Computed values

Formula; Space group; Case; Functional; Remark; Result; experiment
NiAs-type molybdenum mononitride; P63/mmc, hexagonal; -; MACE-MPA-0 (machine-learned potential); -; average volume per atom 9.9 Å^3/atom; MoN (P63mc): volume = 10.01 Å³/atom (diffraction)
thortveitite-type indium germanate; C2/m, monoclinic; at 6 GPa; DFT-PBEsol; doubtful; directional harmonic mean hole mass ⟨1/mh*⟩⁻¹ 1.763 m₀; -